Compound & Space group & experiment & Functional & Result \\
\hline
BiGaIr2S6 & P21/m & - & HSE & calculated E$_{g}$^dir 1.98 eV; calculated electronic band gap E$_{g}$ with SOC included 1.52 eV; calculated direct gap E$_{g}$,dir with spin-orbit coupling included 1.64 eV \\
OsCeSr$_{2}$O$_{6}$ & P2$_{1}$/c, #14 & - & r²SCAN & calculated E$_{g}$^dir 0.29 eV; calculated electronic band gap E$_{g}$ with SOC included 0.05 eV \\
Mg(H2PO4)2·2H2O & P21/c & - & GW (G₀W₀@r2SCAN) & calculated E$_{g}$^dir 9.62 eV; quasiparticle renormalization factor Z at the VBM 0.82; quasiparticle residue at the bottom of the conduction band 0.88 \\
C6H16Cl4MnN2 & P21/m & - & r2SCAN+rVV10 & calculated E$_{g}$^dir 4.13 eV \\
Cs2Mg(SO4)2·6H2O & P21/c & - & r²SCAN & calculated E$_{g}$^dir 5.78 eV \\
C$_{14}$H$_{26}$MnO$_{20}$S$_{2}$ & P$\bar{1}$, #2 & - & HSE & calculated E$_{g}$^dir 3.67 eV \\
tellurium(IV) oxide & C2, #5 & TeO2 (alpha-TeO2 (paratellurite), P41212): smallest direct gap 3.79 eV (powder, diffuse reflectance spectroscopy); TeO2 (α, P41212): optical gap 3.75 eV & HSE & calculated E$_{g}$^dir 4.35 eV; calculated electronic band gap E$_{g}$ with SOC included 4.22 eV; calculated direct gap E$_{g}$,dir with spin-orbit coupling included 4.29 eV \\
YbO$_{2}$H$_{2}$Cl & Pnma, #62 & - & HSE & calculated E$_{g}$^dir 4.03 eV \\
antimony selenide iodide & Pnma, #62 & band gap 1.66 eV & HSE & calculated E$_{g}$^dir 2.05 eV; calculated electronic band gap E$_{g}$ with SOC included 1.81 eV; calculated direct gap E$_{g}$,dir with spin-orbit coupling included 1.86 eV \\
SnZn$_{2}$Rb$_{4}$Ge & Amm2, #38 & - & HSE & calculated E$_{g}$^dir 0.86 eV; calculated electronic band gap E$_{g}$ with SOC included 0.76 eV; calculated direct gap E$_{g}$,dir with spin-orbit coupling included 0.86 eV \\
CeBaNa$_{2}$Se$_{4}$ & P2/m, #10 & - & HSE & calculated E$_{g}$^dir 1.68 eV; calculated electronic band gap E$_{g}$ with SOC included 1.44 eV; calculated direct gap E$_{g}$,dir with spin-orbit coupling included 1.58 eV \\
PuAgBaSe$_{3}$ & Cmcm, #63 & - & HSE & calculated E$_{g}$^dir 1.76 eV \\
MgBa$_{2}$As$_{2}$ & Cmc2$_{1}$, #36 & - & HSE & calculated E$_{g}$^dir 1.56 eV; calculated electronic band gap E$_{g}$ with SOC included 1.42 eV \\
Pu$_{3}$ZnTl$_{2}$O$_{12}$ & C2/m, #12 & - & HSE & calculated E$_{g}$^dir 2.58 eV \\
C19H12N2O2S & P-1 & - & HSE & calculated E$_{g}$^dir 2.42 eV; calculated electronic band gap E$_{g}$ with SOC included 2.42 eV \\
CsPtH2F8 & P-1 & - & HSE & calculated E$_{g}$^dir 1.78 eV \\